DFT results

We ran G0W0 from r²SCAN on orthorhombic PdSe2 (Pbca, orthorhombic) (at the r²SCAN equilibrium geometry) and found that its calculated minimum vertical gap between the valence and conduction bands is 1.38 eV. Experimentally, BeBr2 (Ibam) has a volume of 26.77 Å³/atom (diffraction). We ran rev-vdW-DF2 on BeBr2 (Ibam) and found that its volume is 26.3 Å³ per atom. When C14 Laves phase Fe2Ta is calculated with BLYP, the magnetic moment per atom is 0.28 Bohr magnetons per atom. We ran HSE06+D3 on ClNbO8Pb2Se2 (P2_1, monoclinic) and found that its lattice parameter a is 8.440 Å, its unit cell dimension b is 5.384 Å, its unit-cell edge length c is 10.677 Å and its unit-cell angle β is 111.57 degrees.